Computed values

Compound  Symmetry  System  Method  Remark  Result  observed
Pd2Au  Immm  -  r2SCAN  -  density 14.39 g/cm³; mean distance to the nearest neighbour 2.806 Å; lattice constant a 2.814 Å; lattice constant b 3.977 Å; lattice constant c 8.450 Å; shortest distance from Au to another atom 2.808 Å  -
trigonal CaTlO$_6$Cl  P312  -  GAM  -  bulk modulus 83 GPa  -
CsRbCaCl4  I4mm  -  PBEsol  -  hole mass (harmonic mean over directions) 2.750 m_e; shear modulus (Hill average) 7.39 GPa; Young's modulus (Hill average) 19.73 GPa; elastic constant C11 45.06 GPa; elastic constant C12 5.55 GPa  -
NbAg2Au  I4/mmm  -  PBEsol  -  bulk modulus 168 GPa  -
CuAl2-type Ta2Ni  I4/mcm  +3% biaxial strain in the (001) plane, other dimensions held  r²SCAN+SOC  -  density of states within about 0.2 eV of the Fermi level 0.881 states/eV per atom; energy relative to the unstrained cell 44.49 meV/atom; mean in-plane stress, positive in tension 14.37 GPa  -
zinc-blende boron phosphide  F$\bar{4}$3m  -  r2SCAN  -  shear modulus (Hill average) 175.4 GPa; Young's modulus (Hill average) 391.7 GPa; elastic constant C11 363.6 GPa; elastic constant C12 73.59 GPa; elastic constant C44 199.2 GPa; Poisson's ratio (Hill average) 0.117  shear modulus 136 GPa, Young's modulus 362 GPa (polycrystal, nanoindentation), C11 315 GPa (293 K), C12 100 GPa (293 K), C44 160 GPa (zincblende, 298 K, Brillouin scattering), Poisson's ratio 0.19
Hf2ZrTa3Cr6  Cmmm  -  r2SCAN  -  energy of formation 0.2 eV per atom  -
rhombohedral Al$_5$PBi$_2$Sb$_2$  R3m  -  PBEsol  -  bulk modulus 53 GPa  -
tetragonal Sc$_4$Zr$_2$ZnGaC$_2$  I4/mmm  -  PET-MAD-S 1.6 (machine-learned potential)  -  shear modulus (Hill average) 88.79 GPa; Young's modulus (Hill average) 213.8 GPa; highest zone-centre vibration of the computed cell 578.5 cm⁻¹; Poisson's ratio (Hill average) 0.204; longitudinal speed of sound in a polycrystal 7.008 km/s; transverse speed of sound in a polycrystal 4.274 km/s  -
orthorhombic Cd$_2$HgZnSeS$_3$  Pmm2  -  PBEsol  -  computed band gap 0.6 eV  -
monoclinic Hf$_6$Al$_3$C$_2$N  C2/m  -  PET-OMat-S (machine-learned potential)  -  shear modulus (Hill average) 82.62 GPa; Young's modulus (Hill average) 205.8 GPa; highest zone-centre vibration of the computed cell 628.9 cm⁻¹; energy of mixing from Hf2AlN and Hf2AlC in the R-3m structure -15.45 meV/atom; Poisson's ratio (Hill average) 0.245; longitudinal speed of sound in a polycrystal 4.941 km/s  -
MgZnZr2Bi2  Imma  -  PET-OMAD-S (machine-learned potential)  -  shear modulus (Hill average) 28.52 GPa; Young's modulus (Hill average) 73.42 GPa; highest zone-centre vibration of the computed cell 260.8 cm⁻¹; energy of mixing from MgZrBi and ZnZrBi in the P4/nmm structure 15.70 meV/atom; Poisson's ratio (Hill average) 0.287; longitudinal speed of sound in a polycrystal 3.407 km/s  -
trigonal IrAg$_2$CuAl$_4$  P3m1  -  LDA  -  energy of formation -0.3 eV per atom  -
L12 TiPd$_3$  -  +3% axial strain in the [111] direction  r2SCAN  -  lattice constant a 3.915 Å; density 10.17 g/cm³; mean distance to the nearest neighbour 2.734 Å; shortest distance from Ti to its first shell of neighbours 2.734 Å; longest distance from Ti to its first shell of neighbours 2.802 Å; mean transverse strain -0.681 %  unstrained TiPd3 (Pm-3m): a = 3.82 Å (diffraction)
MgZn2Te3  Imm2  -  AM05  -  energy of formation -0.5 eV per atom  -
NbPt2  I4/mmm  -  PBEsol  -  bulk modulus 263 GPa  -
KTaF6  R-3  -  LDA  -  computed band gap 6.6 eV  -
tetragonal Ti$_3$Pt$_2$Al  P4/mmm  -  HSEsol  -  volume 15 Å³ per atom  -
hexagonal IrGa  P6$_3$/mmc  -  PBEsol  -  volume 16 Å³ per atom  IrGa (Pm-3m): volume 13.55 Å³/atom (diffraction)
cubic SrAg$_5$  F$\bar{4}$3m  -  mBEEF  -  volume 21 Å³ per atom  SrAg5 (P6/mmm): volume 21.29 Å³/atom (diffraction)
cubic aluminum monotelluride (AlTe)  Fm$\bar{3}$m  -  MS2  -  density of states within about 0.2 eV of the Fermi level 0.425 states/eV per atom; mean Fermi velocity 10.16 10⁵ m/s  -
orthorhombic WRuAl$_2$  Cmcm  -  PBEsol  -  density 9.847 g/cm³; mean distance to the nearest neighbour 2.645 Å; lattice constant a 5.961 Å; lattice constant b 8.940 Å; lattice constant c 4.289 Å; mean distance from the Al site to its 12 nearest neighbours 2.740 Å  -
hexagonal Mg$_2$W$_3$O$_8$  P6$_3$mc  -  HSE06  doubtful: the cells may differ in a second way, such as a distortion that only some of them made, so their differences needn't come from the stated change  energy of formation -2.2 eV per atom  -
cubic sodium auride (NaAu)  Fm$\bar{3}$m  -  SevenNet-0 (machine-learned potential)  -  volume 31 Å³ per atom  -